Computed values

When Ta₃MoCo₃Al (P6̄m2) is calculated with EAM (force field) (remark: doubtful: it relaxed to a cell whose proportions differ from the given one's by over 8%), the average volume per atom is 14.8 A^3/atom.

When hexagonal WC (P6̄m2) (+2.4% uniaxial strain along [1-100]) is calculated with PBEsol, the average volume per atom is 10.4 A^3/atom. In the lab, unstrained WC (P-6m2) shows a volume of 10.38 Å³/atom (300 K, diffraction).

When In2B2As3Sb (Fmm2) is calculated with PBEsol, the average volume per atom is 21.3 A^3/atom.

When LaPtGe₂ (Cmcm) is calculated with r2SCAN, the average volume per atom is 21.2 A^3/atom.